Calculated properties

Formula	Symmetry	Case	Theory	Remark	Result	experiment
m-hafnia	-	neutral Hf vacancy, 24-site supercell, μ_O at the O-rich limit	DFT (PBEsol)	doubtful	formation energy 5.95 eV	-
α-tungsten disilicide	-	vanadium substitutional on W, (001)-oriented, in-plane biaxial strain of +2%, 1 of 9 sites doped	DFT (PBE)	-	average DOS within approximately ±0.4 eV of the Fermi level 0.185 states/eV per atom	-
rhombohedral chromium trichloride	-	freestanding sheet, number of layers: 2	LAK	-	conduction band minimum below the vacuum level 4.88 eV	-
ordered Sn₀.₅Si₀.₅O₂	#113	(100) surface, 4.5 Å thick film	PBEsol+D3(BJ)	-	calculated band-gap energy 2.63 eV	-
TiCo₆Si₅Ge	#187	-	PET-OMat-S (machine-learned potential)	-	K0 199 GPa	-
Ni2Ga2S4BrCl3	-	sheet	DFT (r2SCAN)	-	average DOS within approximately ±0.4 eV of the Fermi level 0.314 states/eV per atom; largest on-site spin moment 0.173 Bohr magnetons; ΔE_mix vs. isostructural 2D NiGaS₂Br₂ and 2D NiGaS₂Cl₂ -4.667 meV per atom	-
Sn₂Pt₂Se₅S₃	-	freestanding sheet	DFT (LDA)	doubtful: the reference from which the result counts may be unsound	conduction band minimum below the vacuum level 4.85 eV	-
TiAl₄	#12	-	DFT (LDA)	-	ΔHf -0.21 eV/atom	-
PtCoOSe	#160	(112̄0) surface, 9.2 Å thick film	DFT (PBE)	-	average DOS within approximately ±0.2 eV of the Fermi level 0.850 states/eV per atom	-
YTlBr₄	#65	(010) surface, 15.7 Å thick film	HSE06@PBE	-	ionization energy 6.99 eV	-
NbW	#65	(010) surface, 4.5 Å thick film	DFT (LDA)	-	work function 4.80 eV	-
ordered ZnS₀.₇₅Te₀.₂₅	#156	(112̄0) surface, 3.9 Å thick film	DFT (PBEsol)	-	E_surf 0.29 J/m^2	-
B2 TiZn	Pm-3m	(110) surface, 8.8 Å film	DFT (PBE)	-	work function 4.57 eV	-
In₂GaAlSb₄	#25	-	DFT (PBEsol)	-	lattice parameter a 4.471 Å; unit-cell parameter b 8.951 Å; unit-cell edge length c 6.330 Å; ρ 5.332 g/cc; average nearest-neighbor distance 2.707 Å; mean separation ⟨d⟩ between antimony and its 4 closest neighbors 2.741 Å	-
Sr₃Ca₃Au₂Hg₂	#38	-	DFT (PBEsol)	-	ΔHf -0.57 eV/atom	-
3R-copper indium oxide	-	(112̄0) surface, 9.9 Å thick film	r2SCANh	-	conduction band minimum below the vacuum level 3.72 eV	-
vacancy-ordered double perovskite cesium tin(IV) chloride	#225	(111) surface, 12.4 Å thick film	HSE06@PBE	-	calculated smallest direct gap 4.087 eV	bulk Cs2SnCl6 (Fm-3m): optical gap = 4.39 eV (powder, UV-vis absorption edge)
cobalt disilicide	#123	-	DFT (PBEsol)	-	average DOS within approximately ±0.2 eV of the Fermi level 0.586 states/eV per atom; avg. Fermi velocity vF 2.979 10⁵ m/s; largest on-site spin moment 0.084 Bohr magnetons; spin polarization ratio near the Fermi energy -21.68 %	-
YScGeSiO₇	#1	-	SevenNet-0+D3(BJ) (machine-learned potential)	-	ΔHf -2.99 eV/atom	-
RuCoAl	#63	(001) surface, 4.2 Å thick film	DFT (PBEsol)	-	E_surf 2.07 J/m^2	-
MnFeSe₂	#164	(112̄0) surface, 7.6 Å thick film	DFT (PBE)	-	average nearest-neighbor distance 2.472 Å; separation of the film's two opposite outermost atomic planes 6.373 Å; smallest interatomic separation 2.401 Å	-
YPtGa	#189	(101̄0) surface, 12.6 Å thick film	DFT (PBEsol)	-	E_surf 1.65 J/m^2	-
TiNbO4	Cmmm	(100) surface, 13.2 Å film	DFT (PBEsol)	-	average DOS within approximately ±0.2 eV of the Fermi level 0.485 states/eV per atom	-
ordered Hg₀.₅Zn₀.₅O	#5	-	RPBE	-	calculated band-gap energy 0.00 eV	-